{"compound": "scandium rhodium copper boride Sc₂Rh₄Cu₂B", "space_group": "I4/mmm", "method": "DFT-PBEsol", "electronic DOS in a window of about ±0.2 eV centered on the Fermi energy [states/eV per atom]": 0.288, "G_H [GPa]": 72.39, "modulus of elasticity (Hill average) [GPa]": 192.8, "elastic stiffness c11 [GPa]": 338.4, "elastic stiffness c12 [GPa]": 100.6, "elastic stiffness c13 [GPa]": 145.6}
{"compound": "copper indium oxide CuInO₂", "space_group": "C2", "method": "MACE-MPA-0 (machine-learned potential)", "remark": "doubtful: it relaxed to a cell whose proportions differ from the given one's by over 8%", "average volume per atom [Å³/atom]": 14.7, "experiment": "CuInO2 (R-3m): volume 13.60 Å³/atom (diffraction)"}
{"compound": "Nb-Mo-Ru compound Nb₃MoRu₂", "space_group": "P4/mmm", "system": "+1.5% axial strain in the [001] direction", "method": "MS0", "remark": "doubtful: the k-mesh, or the interpolation on it, may be too coarse", "electronic DOS in a window of about ±0.2 eV centered on the Fermi energy [states/eV per atom]": 0.698}
{"compound": "cobalt selenide Co₃Se₂", "space_group": "Cmcm", "method": "DFT-PBEsol", "formation enthalpy [eV/atom]": -0.11}
{"compound": "CdPt5Pd2", "space_group": "I4/mmm", "method": "MACE-MPA-0 (machine-learned potential)", "frequency of the lowest Γ-point optical mode (negative values denote imaginary frequencies) [cm⁻¹]": 70.16}
{"compound": "hafnium rhodium boride HfRh₃B", "space_group": "Pm-3m", "method": "DFT-PBEsol", "average volume per atom [Å³/atom]": 13.5}
{"compound": "neptunium ruthenium germanide NpRu₂Ge₂", "space_group": "I4/mmm", "method": "SevenNet-l3i5 (machine-learned potential)", "remark": "without LO-TO splitting", "highest phonon wavenumber at q = 0 (without LO–TO splitting) [cm⁻¹]": 259}
{"compound": "Sc-Li-Zn-Ga compound Sc₄LiZnGa₂", "space_group": "P4/mmm", "method": "SevenNet-0 (machine-learned potential)", "elastic stiffness c44 [GPa]": 25.37, "Hill-averaged Poisson ratio": 0.411, "longitudinal wave velocity of the polycrystalline aggregate [km/s]": 4.560, "transverse wave speed c_T in a polycrystalline solid [km/s]": 1.772, "Θ_D (elastic) [K]": 223.9}
{"compound": "scandium nickel boride Sc₂Ni₆B", "space_group": "Fm-3m", "system": "+1.6% axial strain in the [110] direction", "method": "DFT-r2SCAN", "electronic DOS in a window of about ±0.2 eV centered on the Fermi energy [states/eV per atom]": 0.627, "strain energy E_s [meV/atom]": -0.607, "tension-positive uniaxial stress [GPa]": 0.165}
{"compound": "Fe-Co compound Fe₇Co", "space_group": "Pmmm", "method": "DFT-r2SCAN", "electronic DOS in a window of about ±0.2 eV centered on the Fermi energy [states/eV per atom]": 0.591, "spin polarisation near the Fermi level [%]": -55.52, "largest local magnetic moment (spin contribution) [Bohr magnetons]": 2.903, "orbital magnetic moment μ_L of the most magnetic species [Bohr magnetons]": 0.047}
{"compound": "Bi₄S₂SeTe₃", "space_group": "Imm2", "method": "MACE-MPA-0 (machine-learned potential)", "average volume per atom [Å³/atom]": 30.9}
{"compound": "FeSeO", "space_group": "P2₁/c", "method": "SOGGA", "average volume per atom [Å³/atom]": 11.5}
{"compound": "HgB₂C₈N₈", "space_group": "P-3m1", "method": "r²SCAN+D3(BJ)", "compression modulus [GPa]": 17}
{"compound": "strontium niobium iron sulfide Sr₃NbFe₂S₉", "space_group": "P-3m1", "method": "DFT-PBEsol", "average volume per atom [Å³/atom]": 20.0}
{"compound": "Zr2W2N3", "space_group": "C2/m", "system": "+1.6% uniaxial strain along [100], other dimensions held", "method": "MVS", "electronic DOS in a window of about ±0.2 eV centered on the Fermi energy [states/eV per atom]": 0.235}
{"compound": "Hg2PbBi5", "space_group": "Cm", "system": "+0.8% biaxial strain in the (010) plane", "method": "DFT-PBEsol", "electronic DOS in a window of about ±0.2 eV centered on the Fermi energy [states/eV per atom]": 0.480, "strain energy E_s [meV/atom]": 0.295, "half-trace of the in-plane stress tensor (compression negative) [GPa]": 0.217}